DFT results

Compound  Symmetry  System  measured  Theory  Remark  Result
BN  F-43m  -1.5% uniaxial strain along [111]  unstrained BN (zincblende, F-43m): band gap 6.4 eV (300 K)  r2SCAN  -  calculated E_gap 4.93 eV
BaFe2Se3  Cmcm, No. 63  -  -  LDA  -  lattice parameter a 8.817 Å; length of lattice vector b 10.66 Å; lattice parameter c 5.255 Å; density ρ 6.532 g cm⁻³; mean distance to the closest neighbouring atom 2.409 Å
Pb3HfTi2O9  Cmmm, No. 65  -  -  LDA  -  formation enthalpy -2.79 eV/atom
Ge3SSe5  P3m1, No. 156  -  -  LDA (VWN)  -  density of electronic states g(E) within roughly 0.2 eV on either side of the Fermi level 0.287 states/eV per atom
fluorite-type gold dialuminide  -  +0.8% [001] uniaxial strain  -  PBEsol  -  density of electronic states g(E) within roughly 0.2 eV on either side of the Fermi level 0.301 states/eV per atom; mean Fermi velocity ⟨v_F⟩ 11.02 10⁵ m/s; strain energy E_s 0.253 meV per atom; uniaxial normal stress (compression negative) 0.583 GPa
Ni3Fe  R-3m  +1.5% biaxial strain in the (0001) plane  unstrained Ni3Fe (Pm-3m): saturation moment per atom 1.183 μB (magnetic induction)  PBE  -  magnetization M 1.10 μ_B/atom
Ba3Ti3O8  C2/m  -  -  r2SCAN  -  density of electronic states g(E) within roughly 0.4 eV on either side of the Fermi level 0.339 states/eV per atom; DOS spin polarization near E_F 38.73 %; largest on-site spin moment 0.550 Bohr magnetons
ordered Mg0.5Cd0.25Zn0.25O  Pm, No. 6  -  -  PBEsol  -  hole effective mass (harmonic mean over directions) 0.815 m0; isotropic shear modulus μ (Hill approximation) 35.37 GPa; VRH Young's modulus 96.64 GPa; VRH Poisson's ratio 0.366; longitudinal sound velocity v_l (polycrystalline) 5.981 km s⁻¹
SMoO6  P4212, No. 90  -  -  LDA  -  electron band mass 0.89 m0
YSc2In2N5  Imm2  -1% biaxial strain in the (001) plane  -  LDA  -  hole effective mass (harmonic mean over directions) 0.360 m0; strain energy E_s 3.183 meV per atom; mean in-plane stress σ_∥ (positive = tensile) -4.281 GPa
Sn2PbSeTe2  P-3m1, No. 164  -  -  TPSS  doubtful: it includes the strain energy of another functional's geometry  formation enthalpy -0.40 eV/atom
Ir2Ni2SiGe3  Pm  +3% biaxial strain in the (001) plane  -  PBEsol  -  density of electronic states g(E) within roughly 0.2 eV on either side of the Fermi level 0.315 states/eV per atom; strain energy E_s 20.47 meV per atom; mean in-plane stress σ_∥ (positive = tensile) 7.588 GPa
ordered Ga0.5Al0.5As0.5Sb0.5  P3m1, No. 156  -  -  SevenNet-0 (machine-learned potential)  without LO-TO splitting  ω_max(Γ) 276 cm-1
Cd2ZnSe3  I-4m2  +3% biaxial strain in the (001) plane, other dimensions held  -  r2SCAN  -  mean distance to the closest neighbouring atom 2.616 Å; d_min(Se–first shell) 2.540 Å; longest Se bond length in the first coordination shell 2.696 Å
PbSrTa2O6  P4/mmm, No. 123  +1.5% biaxial strain parallel to (110), zero out-of-plane strain  -  r2SCAN  -  mean distance to the closest neighbouring atom 2.201 Å; d_min(O–first shell) 2.033 Å; longest O bond length in the first coordination shell 2.083 Å
Ba2InSbO6  R-3, No. 148  -  Ba2InSbO6 (tetragonal): density 7.33 g/cm³  PBEsol  -  density ρ 7.069 g cm⁻³; lattice parameter a 5.866 Å; lattice parameter c 14.36 Å; ⟨d⟩ from the In site to its 6 NNs 2.151 Å
Sc2GaN3  P-3m1  -  -  SCAN  -  calculated E_gap 1.23 eV
ZrTa2Si6  C222, No. 21  -  -  PET-OMat-S (machine-learned potential)  -  isotropic shear modulus μ (Hill approximation) 116.5 GPa; VRH Young's modulus 281.8 GPa; VRH Poisson's ratio 0.209; longitudinal sound velocity v_l (polycrystalline) 6.502 km s⁻¹; transverse acoustic velocity v_T in polycrystalline form 3.944 km s⁻¹; Debye temperature from elastic constants 522.6 K
cubic perovskite lead metastannate  -  -  PbSnO3 (Fd-3m): band gap 2.8 eV (powder, UV-vis diffuse reflectance)  HSEsol  -  calculated E_gap 3.06 eV
K4Li2AsP  Amm2  +3% biaxial strain in the (001) plane, other dimensions held  -  PBE  -  mean distance to the closest neighbouring atom 2.949 Å; d_min(Li–first shell) 2.413 Å; longest Li bond length in the first coordination shell 2.512 Å
Nb2GaC MAX phase  P63/mmc  -  -  rVV10  -  formation enthalpy -0.52 eV/atom
Cs2SnCdCl6  P4/mmm, No. 123  using the Cs2SnGeCl6 cell parameters  -  MACE-MPA-0 (machine-learned potential)  without LO-TO splitting  ω_max(Γ) 229 cm-1
AuAg  Pm-3m, No. 221  -  -  PBE+SOC  doubtful: it includes the strain energy of another functional's geometry  energy per atom referenced to the CuPt-type structure 35.17 meV per atom
BaB6  Pm-3m  -  volume 11.11 Å³/atom (diffraction)  PET-OMat-S (machine-learned potential)  -  average volume per atom 11.2 Å³/atom